crystal & space group & case & theory & remark & average volume per atom [Å³/atom] & experiment \\
\hline
ScCu4Al & F-43m & - & hybrid DFT (HSE06) & - & 14 & - \\
VW3 & Cmmm, orthorhombic & - & SevenNet-l3i5 (machine-learned potential) & - & 16 & - \\
Lu2Pd2Si & Immm, orthorhombic & - & DFT (r2SCAN) & - & 19 & - \\
AsBi2GaIn2 & I-4m2, tetragonal & - & DFT-LDA & - & 31 & - \\
CuInNb4 & I422, tetragonal & - & DFT (PBEsol) & - & 17 & - \\
CsRbCd2P2 & P4mm & -1.6% biaxial strain in the (001) plane & DFT (r2SCAN) & - & 29 & - \\
AgAl2CuSe4 & I-4, tetragonal & - & DFT (r2SCAN) & - & 23 & - \\
MgZn3O4 & P-43m & - & rigid-ion Morse (force field) & - & 12 & - \\
Ti4Zn & I4/mmm, tetragonal & - & r2SCAN+SOC & - & 17 & - \\
Al3CuRu2 & Cmmm, orthorhombic & at 7.5 GPa & DFT (r2SCAN) & - & 13 & - \\
K2LiNaS2 & C2, monoclinic & - & DFT (PBEsol) & - & 25 & - \\
CaCsP & P4/nmm, tetragonal & +1% (001) biaxial strain & DFT (r2SCAN) & - & 35 & - \\
Al3AsIn2P4 & R3m, rhombohedral & - & r2SCAN+SOC & - & 23 & - \\
AlO6V3 & R3, rhombohedral & - & MACE-MPA-0 (machine-learned potential) & not the ground state & 10 & - \\
CoCs2FS2 & P-3m1, trigonal & - & r2SCAN+rVV10 & - & 22 & - \\
Mg2S2Se3Zn3 & R3m, rhombohedral & - & BEEF-vdW & - & 24 & - \\
ZrZn5 & Cmmm & - & DFT (PBEsol) & - & 15 & - \\
GeInLa2 & P4/mmm, tetragonal & - & DFT (PBEsol) & - & 27 & - \\
AsClSe & P3m1, trigonal & +3% (0001) biaxial strain & rVV10 & - & 25 & - \\
CaAu2GeS2Se2 & C2 & - & MACE-MPA-0 (machine-learned potential) & - & 27 & - \\
MnPt5 & Cmmm, orthorhombic & - & hybrid DFT (HSE06) & - & 15 & - \\
As3B4P & P-43m, cubic & - & DFT (r2SCAN) & - & 13 & - \\
Li2GeSe3 & Cc & - & HISS & - & 23 & - \\
Mg2ZnCdS4 & I-4 & - & DFT (r2SCAN) & - & 22 & - \\
β-AlCuO2 & - & - & MACE-MPA-0 (machine-learned potential) & - & 11 & AlCuO2 (R-3m): volume = 10.04 Å³/atom (diffraction) \\
Co2Ge2Ni & P3m1, trigonal & - & DFT-LDA & - & 12 & - \\
La2MnCo3Ge4 & C222 & - & PET-OMat-S (machine-learned potential) & - & 18 & - \\
NbPt2 & I4/mmm, tetragonal & - & DFT (r2SCAN) & - & 16 & NbPt2 (Immm): volume = 15.60 Å³/atom (diffraction) \\
O9Pb3SrTa2 & P63/m, hexagonal & - & DFT (PBEsol) & - & 16 & - \\
PdTe4Ti & P-3m1, trigonal & - & rSCAN & - & 28 & - \\
GeSi & P-6m2, hexagonal & +1% (0001) biaxial strain & MACE-MPA-0 (machine-learned potential) & - & 22 & - \\
Rh5Zn & Cmmm, orthorhombic & - & hybrid DFT (HSE06) & - & 14 & - \\